DFT results

Formula  Space group  Case  Theory  Remark  V/N [Å³/atom]  lab value
Pd2Pt2CoNi  P4mm  1 + 1 superlattice  PET-OMat-S (machine-learned potential)  -  14  -
K2BrCl  P4/mmm  1 + 1 superlattice  AM05  -  35  -
TiNbAl2  P4/mmm  1 + 1 superlattice  DFT-PBEsol  -  16  -
chalcopyrite CuGaS2  I-42d  -  BEEF-vdW  -  20  volume 18.72 Å³/atom (diffraction)
TiFeIrGa  F-43m  -  DFT-PBEsol  -  13  -
TiTaRuNi3  R3m  -  DFT-r2SCAN  -  13  -
Ti3MoCu2  P4/mmm  -  PET-OMat-S (machine-learned potential)  -  15  -
NbSeS  R-3m  4 + 4 superlattice  r²SCAN+D3(BJ)  -  21  -
Mn5Fe  Cmmm  -  DFT-r2SCAN  doubtful: the run may have ended in a false, metastable or unconverged electronic or spin state  13  -
Hf2HgN  P6_3/mmc  -  r²SCAN+SOC  -  16  -
Ni4SnBiSb2  Pmm2  2 + 2 superlattice  DFT-r2SCAN  -  17  -
Ti3Si  Pmmn  -  TPSS  -  15  -
SrPd2GaSi  P4/nmm  -  DFT-HSE06  -  19  -
Fe3CuBi2Sb2Te4  P1  2 + 2 superlattice  DFT-r2SCAN  not the ground state  30  -
Zr8TeSe2S  P2/m  2 + 2 superlattice  DFT-r2SCAN  -  22  -
Zn2Cd2SeTe3  R3m  4 + 4 superlattice  MACE-MPA-0 (machine-learned potential)  -  32  -
W3Au  Pm-3n  -  PET-OMAD-S (machine-learned potential)  -  16  -
FeSi2  P4/mmm  -  DFT-r2SCAN  -  12  volume 12.88 Å³/atom (diffraction)
Fe2Co2Ni3Pd3  Pm  1 + 1 superlattice  DFT-PBEsol  -  12  -
Mg3ZnSe2S2  Cmm2  1 + 1 superlattice  DFT-r2SCAN  -  23  -
Ir2PtNi  I-4m2  -  DFT-HSE06  -  13  -
Fe6AlCd  Pm-3  1 + 1 superlattice  DFT-PBEsol  -  12  -
Ti4ZnGaN2  P-6m2  1 + 1 superlattice  PET-OMAD-S (machine-learned potential)  -  13  -
Rh8CuNi  P4/nmm  2 + 2 superlattice  DFT-r2SCAN  -  13  -